Relaxed structures from a DFT study of Se on O's site in LiNbO3 (R3c)

They can include metastable forms and reference structures, such as a clean host or a free molecule. Learned potentials proposed many of the starting structures, and made any amorphous part.

A periodic cell (Li38Nb38O113Se), relaxed in r2SCAN:
190
Lattice="7.7065 10.3818 4.6279 12.8441 -1.4831 -4.6279 -5.1376 11.8649 -4.6279" pbc="T T T"
O 8.492 8.878 -7.813
O 6.151 10.412 -7.806
O 8.639 11.597 -7.745
Li 7.782 13.304 -7.229
Li 10.387 8.85 -6.971
Li 5.111 8.895 -6.96
Nb 7.839 10.08 -6.374
Nb 2.534 10.368 -6.271
Nb 10.275 5.922 -6.235
Nb 10.259 14.833 -6.224
Se 6.667 11.961 -5.469
O 12.172 3.032 -5.36
O 9.289 4.566 -5.351
O 6.821 5.745 -5.373
O 11.952 5.76 -5.355
O 4.442 7.442 -5.353
O 9.589 7.477 -5.377
O 6.737 8.888 -5.398
O 1.559 9.016 -5.363
O 11.858 9.01 -5.359
O 4.196 10.104 -5.374
O -0.891 10.211 -5.36
O 9.429 10.188 -5.385
O 12.144 11.921 -5.351
O 11.953 14.649 -5.369
O 9.598 16.404 -5.37
O 11.858 17.927 -5.365
O 1.92 11.918 -5.337
O 4.085 13.538 -5.338
O 9.293 13.519 -5.287
O 6.796 14.813 -5.239
Li 10.278 2.939 -4.606
Li 2.577 7.436 -4.605
Li 7.724 7.354 -4.586
Li 12.855 7.418 -4.618
Li 0.004 11.851 -4.624
Li 10.238 11.871 -4.623
Li 12.803 16.303 -4.632
Li 7.734 16.397 -4.587
Li 4.609 11.749 -4.532
Nb 15.383 17.69 -4.007
Nb 10.296 -0.03 -3.933
Nb 7.713 4.436 -3.909
Nb 12.837 4.466 -3.92
Nb 0.012 8.905 -3.918
Nb 5.142 8.871 -3.93
Nb 10.286 8.891 -3.909
Nb -2.535 13.332 -3.945
Nb 12.835 13.347 -3.921
Nb 2.513 13.408 -3.92
Nb 10.272 17.801 -3.924
Nb 7.75 13.455 -3.777
O 10.935 1.597 -3.137
O 8.389 6 -3.054
O 8.597 8.733 -3.058
O 13.728 8.727 -3.057
O 16.09 10.449 -3.053
O -1.549 11.966 -3.06
O 13.835 11.988 -3.052
O 13.532 14.892 -3.061
O 0.987 16.433 -3.051
O 11.279 16.446 -3.053
O 16.401 16.407 -3.062
O 3.456 17.624 -3.056
O 13.747 17.62 -3.059
O 10.964 19.352 -3.07
O 8.626 -0.179 -3.03
O 5.839 1.541 -3.038
O 3.559 3.08 -3.05
O 8.689 3.103 -3.026
O 13.841 3.094 -3.049
O 6.02 4.275 -3.046
O 11.172 4.285 -3.033
O 3.267 5.984 -3.027
O 13.533 6.001 -3.05
O 0.999 7.541 -3.04
O 6.132 7.522 -3.043
O 11.265 7.525 -3.045
O -1.668 8.704 -3.049
O 3.465 8.706 -3.05
O 5.75 10.43 -3.026
O 10.952 10.443 -3.042
O 0.695 10.453 -3.047
O 3.531 12.047 -3.016
O 8.711 12.021 -3.003
O 0.858 13.206 -3.036
O 11.173 13.181 -3.029
O 16.301 13.186 -3.033
O -1.908 14.886 -3.032
O 3.265 14.921 -3.04
O 8.486 15.037 -3.018
O 6.138 16.472 -3.011
O 8.605 17.68 -3.033
O 6.095 13.281 -2.876
Li 7.74 1.493 -2.296
Li 0.005 5.939 -2.302
Li 5.146 5.936 -2.296
Li 10.267 5.926 -2.293
Li 15.415 5.935 -2.304
Li 2.575 10.394 -2.303
Li 7.689 10.395 -2.339
Li 12.848 10.384 -2.31
Li 15.402 14.819 -2.282
Li -0.037 14.859 -2.293
Li 5.143 14.885 -2.266
Li 10.322 14.862 -2.276
Li 7.686 19.295 -2.308
Nb 0.014 2.978 -1.617
Nb 5.119 2.983 -1.623
Nb 10.329 2.966 -1.576
Nb 2.572 7.42 -1.601
Nb 7.71 7.42 -1.607
Nb 12.854 7.43 -1.606
Nb 17.983 7.419 -1.619
Nb -0.005 11.869 -1.599
Nb 5.137 11.89 -1.592
Nb 10.284 11.873 -1.588
Nb 15.416 11.864 -1.604
Nb 2.575 16.284 -1.631
Nb 7.726 16.349 -1.577
Nb 12.855 16.308 -1.609
Nb 5.142 20.741 -1.62
O 1.904 0.056 -0.775
O 4.158 1.592 -0.752
O 17.293 8.973 -0.762
O 19.569 10.514 -0.751
O 17.087 11.673 -0.751
O 1.852 17.85 -0.765
O 4.154 19.357 -0.78
O 1.686 20.568 -0.771
O 1.682 2.795 -0.728
O 6.788 2.815 -0.713
O 4.441 4.513 -0.732
O 9.593 4.53 -0.749
O 1.578 6.06 -0.728
O 6.714 6.059 -0.735
O 11.858 6.076 -0.725
O 4.25 7.246 -0.731
O 9.383 7.251 -0.736
O 14.529 7.253 -0.74
O 1.887 8.967 -0.736
O 7.024 8.967 -0.743
O 12.163 8.973 -0.745
O 4.136 10.52 -0.724
O 9.296 10.507 -0.726
O 14.423 10.498 -0.733
O 1.672 11.699 -0.733
O 6.812 11.686 -0.727
O 11.971 11.703 -0.727
O 4.438 13.418 -0.697
O 9.59 13.417 -0.725
O 14.73 13.408 -0.727
O 1.579 14.949 -0.738
O 11.85 14.947 -0.738
O 6.729 14.992 -0.705
O 4.239 16.145 -0.73
O 9.399 16.174 -0.693
O 7.019 17.893 -0.727
Li 2.561 4.456 0.024
Li 7.717 4.481 -0.023
Li 5.14 8.908 -0.004
Li 10.285 8.898 0.01
Li 15.423 8.903 -0.011
Li 2.561 13.347 0.026
Li 7.706 13.357 0.019
Li 12.855 13.362 0.004
Li 5.161 17.798 0.006
Nb 5.131 5.937 0.708
Nb 10.275 5.929 0.7
Nb 2.57 10.386 0.705
Nb 7.707 10.385 0.702
Nb 12.845 10.4 0.701
Nb 5.131 14.833 0.72
Nb 10.281 14.845 0.711
O 3.464 5.763 1.584
O 5.821 7.483 1.567
O 10.963 7.489 1.556
O 3.558 9.02 1.575
O 8.699 9.021 1.57
O 13.833 9.017 1.576
O 6.03 10.212 1.572
O 11.176 10.203 1.568
O 8.395 11.93 1.573
O 6.133 13.474 1.579
O 8.602 14.664 1.58
O 5.826 16.378 1.589
Li 7.706 7.425 2.272
Li 10.274 11.846 2.312
Li 5.135 11.871 2.321
Li 7.716 10.374 4.56

A periodic cell (Li38Nb38O113Se, charge +2), relaxed in r2SCAN with forces of up to 0.12 eV/Å left:
190
Lattice="7.7065 10.3818 4.6279 12.8441 -1.4831 -4.6279 -5.1376 11.8649 -4.6279" pbc="T T T"
O 6.166 10.293 -7.854
O 8.541 8.826 -7.818
O 8.629 11.574 -7.722
Li 8.024 13.325 -7.155
Li 10.439 8.82 -6.985
Li 5.093 8.842 -6.93
Nb 7.896 10.024 -6.473
Nb 2.509 10.36 -6.27
Nb 10.277 5.934 -6.238
Nb 10.286 14.846 -6.223
Se 6.44 11.996 -5.692
O 9.274 4.575 -5.36
O 9.575 7.485 -5.387
O 1.542 8.996 -5.368
O 6.748 8.996 -5.382
O 11.845 9.007 -5.362
O 4.158 10.069 -5.369
O 9.391 10.216 -5.368
O 9.222 13.501 -5.384
O 11.951 14.633 -5.354
O 9.591 16.382 -5.353
O 11.859 17.898 -5.362
O 12.148 3.003 -5.345
O 6.827 5.722 -5.336
O 11.935 5.748 -5.336
O 4.483 7.444 -5.35
O -0.896 10.207 -5.344
O 1.917 11.914 -5.332
O 12.149 11.913 -5.335
O 4.073 13.54 -5.32
O 6.768 14.803 -5.229
Li 10.259 3.042 -4.702
Li 2.582 7.413 -4.617
Li 7.715 7.37 -4.574
Li 12.851 7.415 -4.614
Li 0.003 11.839 -4.613
Li 10.217 11.893 -4.643
Li 12.791 16.266 -4.605
Li 7.712 16.411 -4.599
Li 4.546 11.687 -4.466
Nb 10.243 -0.252 -4.045
Nb 15.372 17.62 -4.034
Nb 7.733 4.42 -3.901
Nb 12.853 4.448 -3.932
Nb 0.025 8.901 -3.912
Nb 5.133 8.869 -3.927
Nb 10.28 8.893 -3.914
Nb -2.519 13.311 -3.944
Nb 12.848 13.313 -3.897
Nb 2.493 13.396 -3.914
Nb 10.264 17.781 -3.91
Nb 7.719 13.493 -3.85
O 8.77 3.044 -3.056
O 13.886 3.106 -3.074
O 6.145 7.529 -3.053
O 8.594 8.711 -3.056
O 5.77 10.496 -3.127
O 8.665 12.015 -3.102
O 0.986 16.42 -3.056
O 16.403 16.378 -3.07
O 10.949 19.341 -3.074
O 8.653 -0.202 -3.013
O 5.833 1.535 -3.038
O 3.56 3.075 -3.049
O 11.172 4.144 -3.048
O 6.048 4.254 -3.034
O 3.26 5.976 -3.033
O 8.408 5.966 -3.03
O 13.503 5.978 -3.037
O 1.002 7.533 -3.036
O 11.261 7.524 -3.05
O -1.662 8.681 -3.05
O 3.474 8.706 -3.03
O 13.741 8.709 -3.044
O 0.695 10.444 -3.032
O 10.946 10.437 -3.047
O 16.116 10.426 -3.011
O -1.555 11.951 -3.047
O 3.487 12.044 -2.989
O 13.85 11.983 -3.013
O 16.322 13.149 -3.01
O 0.84 13.199 -3.029
O 11.158 13.175 -3.044
O -1.914 14.861 -3.029
O 3.259 14.916 -3.03
O 13.534 14.876 -3.042
O 8.469 14.992 -3.014
O 11.283 16.44 -3.037
O 6.133 16.47 -3.009
O 3.459 17.623 -3.034
O 13.764 17.603 -3.042
O 8.597 17.653 -3.027
O 6.077 13.245 -2.942
O 11.226 1.136 -2.569
Li 7.688 10.396 -2.353
Li 7.753 1.47 -2.306
Li 0.007 5.931 -2.311
Li 5.152 5.932 -2.319
Li 10.288 5.938 -2.3
Li 15.388 5.933 -2.303
Li 2.574 10.385 -2.278
Li 12.849 10.379 -2.305
Li -0.04 14.841 -2.273
Li 10.314 14.849 -2.271
Li 15.417 14.786 -2.272
Li 5.154 14.863 -2.276
Li 7.693 19.286 -2.299
Nb 0.016 2.967 -1.611
Nb 5.122 2.957 -1.635
Nb 2.569 7.412 -1.599
Nb 7.712 7.422 -1.6
Nb 12.836 7.42 -1.606
Nb 15.462 11.843 -1.564
Nb 0.004 11.864 -1.583
Nb 5.139 11.889 -1.6
Nb 10.262 11.873 -1.621
Nb 2.592 16.247 -1.629
Nb 7.713 16.347 -1.566
Nb 12.868 16.279 -1.596
Nb 5.142 20.738 -1.607
Nb 10.258 3.036 -1.536
O 1.894 0.05 -0.766
O 17.264 8.905 -0.766
O 9.266 10.511 -0.757
O 1.833 17.824 -0.766
O 4.15 19.344 -0.789
O 1.689 20.545 -0.78
O 4.152 1.58 -0.744
O 1.673 2.777 -0.716
O 6.779 2.811 -0.709
O 4.436 4.5 -0.732
O 9.547 4.549 -0.707
O 1.56 6.044 -0.736
O 6.707 6.053 -0.74
O 11.821 6.061 -0.739
O 4.243 7.228 -0.73
O 14.511 7.214 -0.74
O 9.376 7.256 -0.715
O 1.889 8.952 -0.724
O 7.007 8.96 -0.744
O 12.159 8.964 -0.742
O 4.141 10.515 -0.735
O 14.433 10.492 -0.721
O 19.549 10.513 -0.713
O 1.671 11.692 -0.703
O 6.807 11.68 -0.736
O 11.935 11.687 -0.732
O 4.45 13.415 -0.709
O 9.579 13.411 -0.739
O 14.753 13.382 -0.709
O 1.579 14.938 -0.719
O 11.851 14.938 -0.729
O 6.723 14.974 -0.712
O 4.236 16.136 -0.713
O 9.391 16.159 -0.695
O 7.01 17.877 -0.715
O 17.129 11.686 -0.631
Li 2.546 4.441 0.014
Li 7.685 4.489 0.013
Li 15.349 8.847 -0.021
Li 5.128 8.901 -0.035
Li 10.273 8.917 0
Li 2.579 13.341 0.049
Li 7.703 13.344 0.007
Li 12.853 13.343 -0.005
Li 5.169 17.791 0.013
Nb 5.121 5.881 0.673
Nb 10.278 5.959 0.735
Nb 2.578 10.378 0.715
Nb 7.708 10.376 0.697
Nb 12.824 10.397 0.694
Nb 5.148 14.82 0.728
Nb 10.273 14.834 0.712
O 3.472 5.754 1.597
O 5.833 7.457 1.555
O 10.988 7.497 1.573
O 3.562 8.996 1.567
O 8.709 9.016 1.56
O 13.83 9.015 1.566
O 6.033 10.195 1.583
O 11.17 10.202 1.575
O 8.384 11.915 1.584
O 6.136 13.452 1.581
O 8.598 14.647 1.593
O 5.832 16.36 1.602
Li 7.736 7.411 2.25
Li 5.172 11.844 2.254
Li 10.265 11.84 2.302
Nb 5.173 8.778 2.941
Li 7.723 10.36 4.486

A periodic cell (Li38Nb38O113Se, charge +4), relaxed in r2SCAN with forces of up to 0.12 eV/Å left:
190
Lattice="7.7065 10.3818 4.6279 12.8441 -1.4831 -4.6279 -5.1376 11.8649 -4.6279" pbc="T T T"
O 8.529 8.817 -7.737
O 6.208 10.592 -7.573
O 8.724 11.569 -7.603
Li 10.438 8.865 -6.989
Li 5.09 8.916 -6.925
Se 7.894 12.753 -6.476
Nb 7.83 9.962 -6.441
Nb 10.371 15.032 -6.419
Nb 10.259 5.949 -6.269
Nb 2.563 10.371 -6.253
O 9.244 13.349 -5.464
O 12.21 2.99 -5.353
O 9.296 4.568 -5.354
O 6.817 5.757 -5.377
O 11.949 5.783 -5.382
O 4.458 7.488 -5.362
O 9.572 7.471 -5.377
O 6.71 8.95 -5.355
O 1.571 9.029 -5.365
O 11.826 9.034 -5.384
O -0.889 10.215 -5.363
O 4.252 10.201 -5.385
O 1.903 11.942 -5.373
O 12.162 11.931 -5.373
O 4.17 13.449 -5.367
O 11.898 14.632 -5.389
O 11.844 17.921 -5.383
O 9.346 10.208 -5.344
O 6.837 14.483 -5.325
O 9.556 16.35 -5.346
Li 10.28 2.951 -4.705
Li 0.061 11.82 -4.652
Li 2.574 7.435 -4.619
Li 7.7 7.369 -4.571
Li 12.854 7.479 -4.642
Li 10.301 11.814 -4.598
Li 12.772 16.278 -4.632
Li 7.695 16.368 -4.65
Li 4.929 11.823 -4.499
Nb -2.341 13.365 -4.089
Nb 15.352 17.609 -4.074
Nb 10.232 -0.032 -3.974
Nb 7.746 4.462 -3.97
Nb 12.841 4.58 -3.968
Nb 2.539 13.334 -3.956
Li 12.692 1.835 -3.904
Nb 0.019 8.918 -3.914
Nb 5.124 8.906 -3.915
Nb 10.293 8.9 -3.934
Nb 12.824 13.348 -3.927
Nb 10.261 17.816 -3.921
Nb 7.729 13.492 -3.732
O 13.905 3.181 -3.154
O 8.596 -0.18 -3.058
O 5.825 1.565 -3.072
O 10.871 1.59 -3.142
O 6.026 4.307 -3.071
O 3.268 6.009 -3.056
O 8.386 5.996 -3.061
O 13.563 6.057 -3.058
O 11.272 7.541 -3.057
O 1.007 7.557 -3.058
O -1.668 8.702 -3.051
O 8.595 8.713 -3.054
O 3.455 8.751 -3.054
O 10.946 10.449 -3.069
O 0.701 10.462 -3.054
O 5.822 10.499 -3.12
O 16.091 10.459 -3.066
O -1.526 11.981 -3.085
O 3.556 12.006 -3.06
O 8.662 11.985 -3.105
O 0.891 13.196 -3.054
O 11.137 13.171 -3.078
O 16.308 13.176 -3.065
O -1.909 14.893 -3.071
O 3.264 14.897 -3.075
O 13.507 14.908 -3.079
O 0.985 16.434 -3.07
O 6.186 16.423 -3.074
O 16.408 16.393 -3.08
O 11.285 16.464 -3.065
O 3.478 17.605 -3.077
O 13.76 17.649 -3.056
O 10.964 19.354 -3.055
O 3.558 3.107 -3.048
O 8.682 3.111 -3.012
O 11.223 4.267 -3.024
O 6.126 7.562 -3.038
O 13.73 8.749 -3.048
O 13.823 12.002 -3.05
O 6.029 13.196 -3.04
O 8.513 14.959 -2.979
O 8.602 17.65 -3.03
Li 5.136 5.994 -2.361
Li 7.698 10.4 -2.359
Li 7.695 1.467 -2.335
Li 10.298 5.93 -2.301
Li 0.024 5.955 -2.333
Li 15.42 6.062 -2.32
Li 2.564 10.402 -2.306
Li 12.836 10.397 -2.315
Li -0.014 14.833 -2.287
Li 15.386 14.799 -2.325
Li 5.153 14.851 -2.309
Li 10.359 14.859 -2.277
Li 7.706 19.316 -2.314
Nb 5.211 3.073 -1.699
Nb 2.602 16.226 -1.683
Nb 10.252 2.949 -1.648
Nb 2.581 7.449 -1.614
Nb 12.845 7.449 -1.604
Nb 18.003 7.389 -1.629
Nb 7.754 7.463 -1.641
Nb 0.012 11.88 -1.61
Nb 5.127 11.859 -1.59
Nb 10.279 11.875 -1.613
Nb 15.403 11.86 -1.627
Nb 12.848 16.34 -1.62
Nb 7.709 16.387 -1.56
Nb 5.149 20.761 -1.614
O 4.203 1.606 -0.791
O 6.83 2.807 -0.757
O 1.568 6.089 -0.781
O 6.733 6.05 -0.756
O 9.274 10.505 -0.776
O 6.816 11.697 -0.755
O 17.087 11.66 -0.762
O 4.454 13.417 -0.76
O 9.591 13.422 -0.757
O 1.567 14.961 -0.751
O 6.725 14.977 -0.754
O 11.849 14.967 -0.757
O 4.247 16.142 -0.752
O 1.846 17.825 -0.784
O 4.138 19.381 -0.782
O 1.89 0.062 -0.726
O 1.605 2.772 -0.687
O 4.445 4.513 -0.733
O 9.651 4.486 -0.739
O 11.856 6.069 -0.747
O 4.259 7.25 -0.744
O 9.388 7.232 -0.735
O 14.528 7.239 -0.741
O 17.336 8.949 -0.72
O 1.888 8.981 -0.735
O 7.016 8.961 -0.741
O 12.154 8.979 -0.735
O 4.148 10.498 -0.742
O 14.415 10.509 -0.743
O 19.602 10.581 -0.686
O 1.685 11.701 -0.742
O 11.941 11.699 -0.741
O 14.745 13.418 -0.745
O 9.387 16.188 -0.712
O 6.997 17.901 -0.72
O 1.691 20.589 -0.722
Li 2.52 4.482 -0.129
Li 12.852 13.35 -0.056
Li 7.714 13.365 -0.078
Li 7.769 4.456 -0.033
Li 5.122 8.919 -0.004
Li 10.28 8.918 0.001
Li 15.394 8.896 -0.015
Li 2.575 13.351 0.005
Li 5.158 17.816 -0.005
Nb 5.258 5.957 0.617
Nb 10.309 5.933 0.709
Nb 2.557 10.396 0.702
Nb 7.708 10.368 0.671
Nb 12.848 10.394 0.704
Nb 5.128 14.848 0.686
Nb 10.305 14.863 0.681
O 8.429 11.926 1.534
O 6.119 13.447 1.536
O 8.602 14.683 1.542
O 3.503 5.846 1.582
O 5.856 7.487 1.568
O 10.974 7.473 1.58
O 8.716 9.033 1.556
O 13.841 9.031 1.577
O 3.591 9.057 1.577
O 6.057 10.223 1.592
O 11.173 10.204 1.579
O 5.83 16.359 1.584
Li 7.768 7.416 2.233
Li 10.3 11.859 2.206
Li 5.115 11.868 2.279
Nb 7.716 13.349 2.852
Li 7.716 10.404 4.407

A periodic cell (Li38Nb38O113Se, charge -1, atomic moments summing to 0.9 μB), relaxed in r2SCAN:
190
Lattice="7.7065 10.3818 4.6279 12.8441 -1.4831 -4.6279 -5.1376 11.8649 -4.6279" pbc="T T T"
O 8.482 8.868 -7.823
O 6.139 10.404 -7.81
O 8.635 11.595 -7.745
Li 7.782 13.309 -7.227
Li 10.369 8.843 -6.95
Li 5.114 8.885 -6.979
Nb 7.805 10.088 -6.379
Nb 2.529 10.364 -6.279
Nb 10.26 5.916 -6.235
Nb 10.254 14.829 -6.232
Se 6.653 11.991 -5.479
O 12.168 3.024 -5.369
O 6.811 5.74 -5.374
O 11.949 5.749 -5.36
O 4.427 7.432 -5.359
O 9.584 7.456 -5.369
O 6.72 8.88 -5.393
O 1.553 9.014 -5.368
O 11.875 8.999 -5.358
O 4.187 10.099 -5.379
O -0.897 10.209 -5.365
O 9.439 10.16 -5.354
O 12.142 11.911 -5.356
O 11.95 14.644 -5.375
O 9.589 16.395 -5.374
O 11.849 17.923 -5.374
O 9.282 4.55 -5.35
O 1.921 11.916 -5.342
O 4.069 13.544 -5.344
O 9.294 13.514 -5.291
O 6.792 14.82 -5.238
Li 10.274 2.933 -4.608
Li 2.573 7.436 -4.608
Li 7.72 7.351 -4.595
Li 12.842 7.412 -4.612
Li 0.007 11.845 -4.623
Li 10.238 11.851 -4.623
Li 12.802 16.306 -4.638
Li 7.73 16.391 -4.582
Li 4.599 11.74 -4.543
Nb 15.404 17.692 -4.005
Nb 10.294 -0.034 -3.937
Nb 7.708 4.428 -3.912
Nb 12.833 4.467 -3.928
Nb 0.002 8.892 -3.925
Nb 5.141 8.865 -3.936
Nb 10.261 8.926 -3.933
Nb -2.541 13.318 -3.944
Nb 12.826 13.339 -3.928
Nb 2.513 13.409 -3.922
Nb 10.255 17.805 -3.94
Nb 7.761 13.423 -3.776
O 10.925 1.616 -3.167
O 3.557 3.068 -3.06
O 13.839 3.087 -3.062
O 6.009 4.27 -3.053
O 8.38 5.992 -3.055
O 13.538 5.992 -3.057
O 3.455 8.698 -3.06
O 8.58 8.713 -3.056
O 13.736 8.732 -3.055
O 0.691 10.447 -3.057
O 16.092 10.444 -3.056
O -1.558 11.952 -3.059
O 13.829 11.979 -3.055
O 13.524 14.877 -3.06
O 0.98 16.425 -3.056
O 11.267 16.449 -3.067
O 16.406 16.379 -3.056
O 3.447 17.62 -3.065
O 13.746 17.605 -3.058
O 10.957 19.352 -3.079
O 8.621 -0.18 -3.035
O 5.841 1.535 -3.032
O 8.675 3.096 -3.028
O 11.169 4.285 -3.037
O 3.26 5.974 -3.027
O 0.99 7.534 -3.043
O 6.115 7.51 -3.041
O 11.278 7.533 -3.046
O -1.675 8.703 -3.048
O 5.749 10.423 -3.029
O 10.97 10.447 -3.018
O 3.532 12.045 -3.017
O 8.72 11.98 -3.012
O 0.851 13.198 -3.047
O 11.167 13.177 -3.033
O 16.295 13.181 -3.039
O -1.908 14.873 -3.038
O 3.264 14.917 -3.041
O 8.469 15.037 -3.015
O 6.122 16.467 -3.006
O 8.594 17.682 -3.037
O 6.107 13.274 -2.856
Li 7.739 1.49 -2.296
Li 0.008 5.928 -2.306
Li 5.138 5.928 -2.299
Li 10.271 5.934 -2.31
Li 15.408 5.936 -2.306
Li 2.578 10.387 -2.315
Li 7.687 10.378 -2.345
Li 12.849 10.38 -2.307
Li -0.038 14.844 -2.295
Li 15.399 14.812 -2.287
Li 5.14 14.875 -2.263
Li 10.317 14.863 -2.281
Li 7.68 19.289 -2.31
Nb 0.012 2.973 -1.621
Nb 5.114 2.977 -1.627
Nb 10.336 2.958 -1.582
Nb 2.57 7.419 -1.608
Nb 7.708 7.417 -1.612
Nb 12.817 7.431 -1.624
Nb 17.979 7.411 -1.626
Nb -0.001 11.854 -1.604
Nb 5.134 11.887 -1.598
Nb 10.283 11.859 -1.592
Nb 15.409 11.859 -1.61
Nb 2.568 16.287 -1.628
Nb 7.725 16.334 -1.588
Nb 12.853 16.314 -1.628
Nb 5.137 20.734 -1.627
O 1.894 0.045 -0.777
O 4.153 1.584 -0.757
O 9.592 4.529 -0.758
O 14.513 7.243 -0.754
O 17.293 8.968 -0.76
O 19.567 10.504 -0.753
O 17.078 11.67 -0.758
O 11.836 14.947 -0.753
O 1.842 17.839 -0.778
O 4.156 19.343 -0.781
O 1.681 20.553 -0.781
O 1.681 2.787 -0.733
O 6.774 2.819 -0.709
O 4.426 4.509 -0.742
O 6.707 6.049 -0.742
O 1.574 6.052 -0.74
O 11.852 6.067 -0.725
O 4.245 7.244 -0.735
O 9.376 7.252 -0.736
O 1.877 8.961 -0.737
O 7.017 8.961 -0.743
O 12.159 8.972 -0.737
O 4.137 10.512 -0.733
O 9.295 10.499 -0.718
O 14.42 10.493 -0.734
O 1.678 11.7 -0.738
O 6.81 11.677 -0.724
O 11.972 11.705 -0.717
O 4.433 13.41 -0.7
O 9.58 13.416 -0.738
O 14.719 13.404 -0.733
O 1.576 14.941 -0.743
O 6.721 14.987 -0.705
O 4.235 16.14 -0.731
O 9.392 16.176 -0.688
O 7.017 17.89 -0.728
Li 2.553 4.452 0.017
Li 7.716 4.478 -0.029
Li 5.134 8.905 -0.007
Li 10.28 8.89 0.008
Li 15.414 8.893 -0.026
Li 2.561 13.344 0.021
Li 7.706 13.355 0.016
Li 12.846 13.368 -0.006
Li 5.164 17.785 0.009
Nb 5.13 5.929 0.699
Nb 10.268 5.918 0.695
Nb 2.567 10.384 0.698
Nb 7.701 10.378 0.699
Nb 12.839 10.4 0.698
Nb 5.13 14.828 0.719
Nb 10.283 14.836 0.697
O 10.958 7.483 1.55
O 3.46 5.76 1.577
O 5.815 7.476 1.56
O 3.555 9.016 1.568
O 8.691 9.009 1.568
O 13.826 9.015 1.574
O 6.024 10.208 1.572
O 11.17 10.2 1.568
O 8.394 11.919 1.574
O 6.127 13.464 1.575
O 8.601 14.649 1.573
O 5.83 16.367 1.585
Li 7.693 7.417 2.265
Li 10.269 11.844 2.308
Li 5.132 11.866 2.324
Li 7.703 10.351 4.56
